Within SCAN, AlNbO4 [#119] (-1% (001) biaxial strain) is found to have a strain energy per atom of 2.656 meV/atom and a mean in-plane stress (negative in compression) of -3.520 GPa. Within PBEsol, Fe3PbGe2 [#187] is found to have a transverse acoustic velocity vT in polycrystalline form of 2.356 km s⁻¹ and a Debye temperature (elastic) of 315.3 K. CaGeTe2 [#166] (under an applied pressure of 2 GPa) was studied in r2SCAN, where its εs equals 53.4. Ba2Hg3Ga [#25] was studied in r2SCAN, where its formation energy from the elements equals -0.55 eV/atom. Within HSE03+SOC, TaB3 [C2/m] is found to have a calculated bandgap of 0.00 eV. Within r2SCAN, TiMoCN [#166] is found to have a D_calc of 7.056 g/cm^3, an average nearest-neighbour interatomic distance of 2.146 angstrom, a cell parameter a of 3.023 angstrom, a c-axis lattice parameter of 30.31 angstrom and a mean bond length between the Mo site and its 6 nearest neighbours of 2.173 angstrom. Within LDA (VWN), ScGeS [#129] (same cell size and shape as YGeS) is found to have an electronic density of states near the Fermi level (within about 0.2 eV) of 0.388 states/eV per atom. C2N2 [#61] (under an applied pressure of 4 GPa) was studied in r²SCAN+D3(BJ), where its softest optical mode frequency at q = 0 (negative if unstable) equals 75.68 1/cm. InAl4P3As2 [I-4m2] was studied in r²SCAN+SOC, where its volume equals 22.4 A^3/atom. Within r2SCAN, CdPbF6 [#148] (-1.5% (0001) biaxial strain) is found to have a calculated smallest direct gap of 3.064 eV. Within vdW-DF-cx, HfTaTiSi6 [#3] is found to have an electronic density of states near the Fermi level (within about 0.2 eV) of 0.283 states/eV per atom. GaB4P5 [R3m] was studied in r2SCAN, where its formation energy from the elements equals -0.32 eV/atom. Pd2AuZn [#65] was studied in HSE06, where its electronic density of states near the Fermi level (within about 0.4 eV) equals 0.195 states/eV per atom. In2Ga2AsSb3 [#8] (under an applied pressure of 3 GPa) was studied in r2SCAN (remark: without LO-TO splitting), where its highest phonon wavenumber at q = 0 (without LO–TO splitting) equals 255 1/cm. Within HSE06, Ca4NAsTe [#63] is found to have a calculated smallest direct gap of 1.854 eV. Within PET-OMAD-S (machine-learned potential), Cd4Hg2STe5 [#156] (-2% (0001) biaxial strain) is found to have a volume of 32.0 A^3/atom. K4Pt2S2TeSe [#8] was studied in r2SCAN (remark: doubtful), where its hole effective mass mh* harmonically averaged over directions equals 1.709 mₑ. Within SCAN+rVV10, CsNa2LaCl6 [#146] is found to have a formation energy from the elements of -2.42 eV/atom. Within r2SCAN, CaSiTeO6 [#188] (+4.5% strain applied along the [0001] axis) (remark: without LO-TO splitting) is found to have a highest phonon wavenumber at q = 0 (without LO–TO splitting) of 823 1/cm. zinc-blende HgSe [F-43m] was studied in BEEF-vdW (remark: without LO-TO splitting), where its highest phonon wavenumber at q = 0 (without LO–TO splitting) equals 105 1/cm. Experiment gives it a highest zone-centre phonon of 133 cm⁻¹ (90 K, Raman scattering). ZrRhBi [F-43m] (-2% biaxial strain in the (001) plane) was studied in SCAN, where its strain energy per atom equals 14.11 meV/atom and its mean in-plane stress (negative in compression) equals -5.228 GPa. Within PBEsol, Zn2Cd2SeTe3 [Amm2] is found to have a bulk modulus of 48 GPa. HfZr3Ga4Sb4 [I4mm] was studied in PET-MAD-S 1.6 (machine-learned potential) (remark: without LO-TO splitting), where its highest phonon wavenumber at q = 0 (without LO–TO splitting) equals 216 1/cm. Within r2SCAN, KNaAu2Te2 [Amm2] is found to have a formation energy from the elements of -0.66 eV/atom. FePtRhGe [F-43m] was studied in r2SCAN, where its electronic density of states near the Fermi level (within about 0.2 eV) equals 1.029 states/eV per atom, its ⟨vF⟩ equals 2.978 10⁵ m/s, its electron spin polarization in an energy window around EF equals -33.22 % and its maximum atom-resolved spin moment equals 3.223 μB. Within MACE-MPA-0+D3(BJ) (machine-learned potential), titanite-type CaSi2O5 [C2/c] is found to have a volume of 10.2 A^3/atom. When it is measured, the volume is 10.00 Å³/atom (diffraction). Sc4Se5S [#43] was studied in PBEsol, where its Γ-point frequency of the computational cell's topmost phonon branch equals 302.7 1/cm, its excess enthalpy over a mechanical mixture of Fddd Sc2S3 and Fddd Sc2Se3 equals 2.271 meV/atom and its hole effective mass mh* harmonically averaged over directions equals 0.309 mₑ. SrInAlTe2Se2 [#30] was studied in r2SCAN, where its volume equals 32.5 A^3/atom. Within r2SCAN, MgZn5S4Se2 [#156] is found to have a volume of 21.1 A^3/atom. Within r2SCAN, CoPb2I6 [#12] is found to have a maximum atom-resolved spin moment of 2.560 μB. MnW2Co3Pt3Ni3 [#2] was studied in MACE-MPA-0 (machine-learned potential), where its GH equals 116.8 GPa, its Young's modulus E in the Hill approximation equals 300.1 GPa, its Γ-point frequency of the computational cell's topmost phonon branch equals 255.0 1/cm, its excess enthalpy over a mechanical mixture of Pmmm MnCoPtNi and Pmmm WCoPtNi equals -30.66 meV/atom, its Poisson's ratio (Voigt–Reuss–Hill average) equals 0.285 and its longitudinal sound speed in the polycrystalline material equals 5.196 km s⁻¹. RbNbTe2 [P-6m2] was studied in HSE06, where its calculated bandgap equals 0.81 eV.